Heusler TiCo2Al [Fm-3m], +1% uniaxial strain along [110]; EAM (force field); volume 13.8 Å³ per atom
GaAl5SbAs5 [P3m1], -4.5% biaxial strain in the (0001) plane; GFN1-xTB (tight binding); energy relative to the unstrained cell 42.45 meV/atom; mean in-plane stress, positive in tension -6.978 GPa
FeRhCoSi [F-43m]; DFT (r2SCAN); volume 12.2 Å³ per atom
Ti2FeAl3 [R-3m]; DFT (PBEsol); lattice constant a 5.052 Å; lattice constant c 11.90 Å; density 4.404 g/cm³; mean distance to the nearest neighbour 2.591 Å; mean distance from Ti to its 16 nearest neighbours 2.957 Å
Ta2V3Ni [R-3m]; PET-OMat-S (machine-learned potential); lowest optical phonon at the zone centre (negative if imaginary) 127.6 cm⁻¹
LiGaS2 [I-42d]; DFT (r2SCAN) (remark: without LO-TO splitting); highest zone-center phonon 380 cm⁻¹
AlB7N8 [P3m1], -1% isotropic strain within the (0001) plane; RS-DDH; calculated band gap 4.72 eV
In4GaP2Sb3 [R3m], +0.8% isotropic strain within the (0001) plane; DFT (r2SCAN) (remark: without LO-TO splitting); highest zone-center phonon 309 cm⁻¹
AlGa2PAs2 [I-4m2], uniaxially strained by +1% along [100]; DFT (PBEsol); calculated band gap 1.20 eV
IrCuZnAl [I-4m2]; PET-OMAD-S (machine-learned potential); formation energy -0.40 eV per atom
LaZrSbO6 [P312]; hybrid DFT (HSE06); calculated smallest direct gap 5.079 eV
TiSi4C5 [Imm2]; DFT-LDA (remark: doubtful); hole mass (harmonic mean over directions) 0.930 m_e
Au6As2O6SeS [R3]; DFT (PBEsol); lowest optical phonon at the zone centre (negative if imaginary) 23.81 cm⁻¹
MgIn2HfO6 [R3], uniaxial [11-20] strain of -4.5%, laterally clamped; EV93; calculated band gap 3.33 eV
PbTiO3 [P2_1/m], +3% isotropic strain within the (100) plane; r2SCAN+SOC; volume 15.8 Å³ per atom; vs experiment: unstrained PbTiO3 (P4mm): volume 12.67 Å³/atom (158 K, diffraction)
In4SbAsBi2 [I-4]; DFT (PBEsol); density of states within about 0.2 eV of the Fermi level 0.040 states/eV per atom
Pt4ZnGa3Ge4 [P-43m]; DFT (r2SCAN); density 10.56 g/cm³; mean distance to the nearest neighbour 2.574 Å; lattice constant a 5.959 Å; mean distance from the Zn site to its 4 nearest neighbours 2.599 Å
B2 CoAl [Pm-3m]; DFT (PBEsol); volume 11.2 Å³ per atom
CdAlSbSe [R3m]; SevenNet-l3i5 (machine-learned potential) (remark: without LO-TO splitting); highest zone-center phonon 317 cm⁻¹
Zn3V2O8 [P-1]; DFT (r2SCAN) (remark: without LO-TO splitting); highest zone-center phonon 908 cm⁻¹
WTi2Al [P4_2/mmc]; DFT (r2SCAN); density 7.979 g/cm³; mean distance to the nearest neighbour 2.557 Å; lattice constant a 4.994 Å; lattice constant c 5.116 Å; mean distance from the Ti site to its 14 nearest neighbours 2.931 Å
Nb5Sn [Cmmm]; DFT (r2SCAN); formation energy -0.13 eV per atom
CdGeN2 [I-42d]; hybrid DFT (HSE06); calculated smallest direct gap 2.047 eV
GeSi2N4 [Fd-3m], at 7.5 GPa; PET-OMat-S (machine-learned potential); volume 8.7 Å³ per atom